Simulation summary

V6SnGe [Pm-3], -1.5% biaxial strain in the (001) plane by SevenNet-0 (machine-learned potential) -> V/N 14.3 Å^3/atom
Sn3SiO8 [P2], +2% uniaxial strain along [100] by PET-OMat-S (machine-learned potential) -> V/N 11.2 Å^3/atom
MnSnBi intermetallic [Fmmm], (010) in-plane biaxial strain of -2.25% by MACE-MPA-0 (machine-learned potential) -> V/N 21.6 Å^3/atom
GaYBN<sub>3</sub> [P3m1] by DFT (PBEsol) -> V/N 11.4 Å^3/atom
tin germanide Sn<sub>5</sub>Ge<sub>7</sub> [P3] by GFN1-xTB (tight binding) -> V/N 27.4 Å^3/atom
2H-GaP by DFT (PBEsol) -> V/N 20.1 Å^3/atom [experiment: GaP (F-43m): volume 20.24 Å³/atom (diffraction)]
NaY<sub>2</sub>Zn<sub>8</sub>In intermetallic [Pmm2] by DFT (PBE) -> V/N 19.4 Å^3/atom
ordered Ga<sub>0.5</sub>In<sub>0.5</sub>As<sub>0.5</sub>Sb<sub>0.5</sub> [R3m] by PBEsol+D3(BJ) -> V/N 27.5 Å^3/atom
titanium oxide TiO<sub>2</sub> [Fd-3m], (001) in-plane biaxial strain of +2.4% by DFT (PBEsol) -> V/N 24.4 Å^3/atom [experiment: unstrained TiO2 (P42/mnm): volume 10.39 Å³/atom (300 K, diffraction)]
CoCuAl<sub>2</sub> intermetallic [P4mm] by MACE-MPA-0 (machine-learned potential) -> V/N 12.8 Å^3/atom
ordered Mg<sub>0.5</sub>Cd<sub>0.5</sub>TiO<sub>3</sub> [R3], uniaxially strained by +1.2% along [1-100] by DFT (PBE) -> V/N 11.4 Å^3/atom
gadolinium iridium silicide GdIrSi<sub>3</sub> [I4mm] by MACE-MPA-0 (machine-learned potential) -> V/N 17.4 Å^3/atom
TiSiC<sub>2</sub> [P3m1], uniaxially strained by -1% along [0001] by DFT (PBEsol) -> V/N 11.5 Å^3/atom
WCo2Al [P4/mmm] by MACE-MPA-0 (machine-learned potential) -> V/N 12.3 Å^3/atom
cadmium aluminum indium telluride CdAlInTe<sub>4</sub> [I-4] by DFT (PBEsol) -> V/N 32.9 Å^3/atom
coesite (SiO<sub>2</sub>) by DFT (PBEsol) -> V/N 11.6 Å^3/atom [experiment: volume 11.38 Å³/atom (diffraction)]
fluorite-type CoSi<sub>2</sub> [Fm-3m], (001) in-plane biaxial strain of +1.2% by DFT (PBE) -> V/N 12.9 Å^3/atom [experiment: unstrained CoSi2 (Fm-3m): volume 12.87 Å³/atom (diffraction)]
ordered Hf<sub>0.5</sub>Ti<sub>0.5</sub>Si<sub>0.5</sub>Ge<sub>0.5</sub> [Pmma] by MACE-MPA-0 (machine-learned potential) (remark: doubtful) -> V/N 16.9 Å^3/atom
In2AlN3 [Cmc21], -0.8% biaxial strain in the (100) plane by DFT (PBE) -> V/N 13.9 Å^3/atom
L12 TiPt<sub>3</sub> [Pm-3m] by DFT (PBEsol) -> V/N 14.8 Å^3/atom [experiment: volume 14.80 Å³/atom (diffraction)]
AuNiPdSn intermetallic [P3m1] by DFT (PBEsol) -> V/N 17.7 Å^3/atom
C14 TiMn<sub>2</sub>, (0001) in-plane biaxial strain of -1% by SevenNet-0 (machine-learned potential) -> V/N 12.6 Å^3/atom [experiment: unstrained TiMn2 (P63/mmc): volume 13.27 Å³/atom (diffraction)]
Cs2Au2Br3Cl3 [Fmm2], -2.4% biaxial strain in the (100) plane by PET-OMAD-S (machine-learned potential) (remark: doubtful: this method may have relaxed the cell to another structure than the given one) -> V/N 30.5 Å^3/atom
ordered Zr<sub>2</sub>Ga<sub>0.5</sub>Al<sub>0.5</sub>C [P-6m2] by SevenNet-0 (machine-learned potential) -> V/N 17.5 Å^3/atom
MnOs<sub>4</sub>C<sub>2</sub>P [I4/mcm] by DFT (PBE) -> V/N 12.4 Å^3/atom
ordered Ga<sub>0.75</sub>Al<sub>0.25</sub>N [Cm], (001) in-plane biaxial strain of +3% by DFT (PBE) -> V/N 11.9 Å^3/atom
Te2SeO9 [P-3m1], at 12 GPa by DFT (PBE) -> V/N 12.5 Å^3/atom
tin carbide Sn<sub>2</sub>C [I4<sub>1</sub>/amd] by PBE+D3(BJ) -> V/N 18.4 Å^3/atom
ScSb3Se4Te2 [R3m], -2% uniaxial strain along [0001] by PBE+D3(BJ) -> V/N 26.8 Å^3/atom
ScNi<sub>2</sub> intermetallic [Fd-3m] by PET-OMat-S (machine-learned potential) -> V/N 13.7 Å^3/atom [experiment: volume 13.84 Å³/atom (diffraction)]
lanthanum manganese cobalt silicide La<sub>2</sub>MnCoSi<sub>2</sub> [P-4m2], (001) in-plane biaxial strain of -1% by SevenNet-0 (machine-learned potential) -> V/N 20.4 Å^3/atom
rubidium platinum carbide Rb<sub>2</sub>PtC<sub>2</sub> [P-3m1] by DFT (PBE) -> V/N 27.2 Å^3/atom [experiment: volume 26.08 Å³/atom (diffraction)]